Computed values

orthorhombic LaAu in #63, b > c > a by PBEsol => unit cell dimension a 3.937 angstrom, lattice constant b 11.375 angstrom, c lattice constant 4.756 angstrom; vs expt.: a = 3.95, b = 11.2, c = 4.78 Å (on the paper's own axes)